N1 Zr1 (space group P-62m) by hybrid DFT (HSE06) -> volume per atom 13.0 A^3/atom; vs lab value: N1 Zr1 (Fm-3m): volume = 11.99 Å³/atom (diffraction)
SrPd2Sb (space group R-3m) by DFT-PBEsol -> room-temperature resistivity 21.5 μΩ·cm
Ag1 In1 Mg1 Ti1 (space group P4mm) by SG4 -> D(E) averaged from about 0.2 eV below to about 0.2 eV above E_F 0.692 states/eV per atom, average Fermi velocity 3.504 10⁵ m/s, isotropically averaged Drude plasma energy 3.930 eV, intraband plasma energy for polarisation parallel to the basal plane 3.873 eV, bare c-axis plasma frequency ω_p,c 4.042 eV, directionally averaged resistivity–mean free path product 13.73 10⁻¹⁶ Ω m²
Zr5VAu2 (space group P-4m2) by DFT-PBEsol (remark: not the ground state) -> incompressibility 136 GPa
Br1 Cl2 Cs1 (space group R-3m) by vdW-DF2 (remark: without LO-TO splitting) -> top zone-centre optical mode 234 1/cm
C1 Co2 Ru1 Sc1 (space group P4/mmm) by PBEsol+DMFT -> largest screened d-shell local moment in the paramagnetic phase 0.350 μB, maximum equal-time d-shell moment 1.486 μB, quasiparticle mass renormalisation 1.705
Cd2 Se1 Te3 Zn2 (space group R3m) by Stillinger-Weber (force field) (remark: without LO-TO splitting) -> top zone-centre optical mode 290 1/cm
Ca1 Ni4 O8 (space group R-3m), -1.5% uniaxial strain parallel to [0001] by PBEsol+SOC -> total magnetic moment per atom 0.14 μB per atom